| compound | space group | case | theory | remark | result | lab value |
|---|---|---|---|---|---|---|
| M-YTaO4 | C2/c | at 4.5 GPa | MACE-MPA-0 (machine-learned potential) | without LO-TO splitting | highest Γ-point phonon frequency 795 cm-1 | YTaO4 (C2/c) at ambient pressure: highest zone-centre phonon 825 cm⁻¹ (powder, Raman at room temperature) |
| Ga₂AlP₂As | P3m1 | +3.6% biaxial strain parallel to (0001), zero out-of-plane strain | PBEsol+D3(BJ) | - | energy relative to the unstrained structure 32.80 meV per atom; avg. in-plane stress (+ = tension) 6.459 GPa | - |
| PbCdSTe | R3m | - | BEEF-vdW | - | conduction-band effective mass 0.16 m_0 | - |
| HfV₂N₃ | P-6m2 | - | DFT-r2SCAN | - | formation energy per atom -1.3 eV per atom | - |
| Ba₂PtCu | R3m | - | optPBE-vdW | - | formation energy per atom -0.5 eV per atom | - |
| ordered ScSe₀.₅S₀.₅ | R-3m | - | DFT (LDA) | - | elastic constant C13 80.94 GPa; elastic constant C33 166.3 GPa; elastic constant C44 85.99 GPa; ν_VRH 0.272; longitudinal sound velocity v_l (polycrystalline) 6.293 km s⁻¹; polycrystalline transverse sound velocity 3.523 km s⁻¹ | - |
| LaScTa₂O₈ | C2 | ε_biax = -1% in the (100) plane | DFT-PBEsol | - | mean atomic volume 12 A^3/atom | - |
| elemental selenium | Cmcm | - | r2SCAN+D3(BJ) | - | mean atomic volume 29 A^3/atom | Se (P21/c): volume 29.25 Å³/atom (150 K, diffraction) |